rhombohedral ZnGeBr6 (R3)
functional: PBE+D3(BJ)
formation energy per atom: -0.82 eV/atom

tetragonal LaPd2Ge2 (100) surface (I4/mmm), 4.3 Å film
functional: r2SCAN
γ_surf: 1.22 J m⁻²

orthorhombic AuAg3 (Cmmm), neutral N at an interstitial site, 32-atom cell, Au-rich
functional: LDA
remark: doubtful
formation energy E_f: 3.30 eV

CuGaSTe (R3m), neutral Cu-on-Ga antisite, 28-atom cell, from the pure elements
functional: SevenNet-0 (machine-learned potential)
formation energy E_f: 0.58 eV

Mg6SiSn2 (Immm), (001) surface, 21.0 Å film
functional: LDA
remark: doubtful: it includes the strain energy of another functional's geometry
γ_surf: 0.74 J m⁻²

diamond-cubic Ge (Fd-3m)
functional: rSCAN
mean atomic volume: 23.0 Å^3/atom
experimental value: volume 22.64 Å³/atom (298 K, diffraction)

cubic Ca6N2SbAs (Fm-3m)
functional: PBE
bulk modulus B_0: 59 GPa

calcite-type indium orthoborate (R-3c)
functional: LDA
calculated largest energy gap near the Fermi level: 2.797 eV
calculated gap between the highest occupied and lowest unoccupied levels: 2.797 eV
experimental value: band gap 5.4 eV (powder)

tetragonal HfCoNiSi2 (P4/nmm)
functional: r2SCAN+rVV10
density of states within about 0.2 eV of the Fermi energy: 0.477 states/eV per atom

orthorhombic zinc orthosilicate (010) surface (Pbam), 14.0 Å film
functional: PBEsol
EA: 3.68 eV

rhombohedral GeSi2N4 (R3m)
functional: LDA
formation energy per atom: -1.04 eV/atom

TiO2-II (Pbcn), (100) surface, 9.1 Å film
functional: PBE
remark: doubtful: it includes the strain energy of another functional's geometry
γ_surf: 1.20 J m⁻²
experimental value: TiO2 (rutile, P42/mnm): mean surface energy 2.2 J/m² (calorimetry)

rhombohedral ordered InP0.5As0.5 (11-20) surface (R3m), 4.3 Å film
functional: PBE+D4
EA: 3.48 eV

monoclinic NbMo2S3Se3 (Cm), nanosheet, 2 layers
functional: LDA
remark: doubtful
work function Φ: 5.74 eV

rhombohedral Ti3NbCN3 (R3m)
functional: PBEsol
density of states within about 0.2 eV of the Fermi energy: 0.376 states/eV per atom

YTeF (R-3m), neutral Y vacancy (next to 6 Te), 24-atom cell, from the pure elements
functional: PBE
remark: doubtful: it includes the strain energy of another functional's geometry
formation energy E_f: 4.96 eV

ThPb (R-3m), (11-20) surface, 5.2 Å film
functional: r2SCAN
average nearest-neighbor distance ⟨d_NN⟩: 3.327 Å
film thickness (nucleus to nucleus): 3.298 Å
closest atom–atom distance: 3.276 Å

wurtzite mercuric telluride (11-20) surface (P63mc), 6.9 Å film
functional: PBEsol
ionization potential (IP): 5.17 eV
experimental value: HgTe (F-43m): ionisation energy 5.5 eV (photoelectric threshold)

orthorhombic Ti2IrNiGe2 (100) surface (Pmn21), 3.9 Å film
functional: r2SCAN
density of states within about 0.2 eV of the Fermi energy: 0.787 states/eV per atom

orthorhombic ordered PbTe0.5Se0.5 (110) surface (Pmc21), 12.9 Å film
functional: PBEsol
average nearest-neighbor distance ⟨d_NN⟩: 2.949 Å
film thickness (nucleus to nucleus): 9.775 Å
closest atom–atom distance: 2.842 Å

Mg3ZnCd4S8 (Pm)
functional: r2SCAN
remark: doubtful: it includes the strain energy of another functional's geometry
formation energy per atom: -1.12 eV/atom

Sc4AlN5 (I4/mmm), (110) surface, 8.8 Å film
functional: r2SCAN
remark: doubtful: it includes the strain energy of another functional's geometry
γ_surf: 1.17 J m⁻²

ZrGeSb (P4/nmm), neutral Zr interstitial, 24-atom cell
functional: PBEsol
maximum change in position of a host atom: 0.447 Å

RuCu2 (I4/mmm)
functional: PBE
lattice parameter along the a axis: 2.563 Å
lattice parameter c: 11.62 Å
calculated density: 9.931 g/cc
average nearest-neighbor distance ⟨d_NN⟩: 2.563 Å
closest atom–atom distance: 2.563 Å

scheelite zirconium orthogermanate (001) surface, 5.3 Å film
functional: PBE
remark: doubtful: it includes the strain energy of another functional's geometry
γ_surf: 0.92 J m⁻²

rhombohedral ordered ZnSn0.5Ge0.5S3 (R3)
functional: PET-MAD-S 1.6+D3(BJ) (machine-learned potential)
remark: doubtful: the cell and its end members may not have kept one structure
ΔE_mix vs. R3c ZnSnS3 and R3c ZnGeS3: 7.300 meV per atom

Pb2SnSSe2 (P3m1), (11-20) surface, 8.6 Å film
functional: PBE
γ_surf: 0.20 J m⁻²

tetragonal VTaC2 (110) surface (P4/mmm), 4.4 Å film
functional: PBE
average nearest-neighbor distance ⟨d_NN⟩: 2.070 Å
film thickness (nucleus to nucleus): 2.198 Å
closest atom–atom distance: 2.028 Å

tetragonal ordered NaZn0.75Hg0.25As (I-42m)
functional: r2SCAN+SOC
remark: doubtful: it includes the strain energy of another functional's geometry
formation energy per atom: -0.47 eV/atom

monoclinic Li2Au3Sn (010) surface (C2/m), 4.2 Å film
functional: PBE
density of states within about 0.2 eV of the Fermi energy: 0.348 states/eV per atom

trigonal Sn3SiGe8 (P31m)
functional: PBEsol
formation energy per atom: 0.08 eV/atom

hcp Ni (P63/mmc)
functional: LDA
mean atomic volume: 10.1 Å^3/atom
experimental value: Ni (Fm-3m): volume 10.94 Å³/atom (diffraction)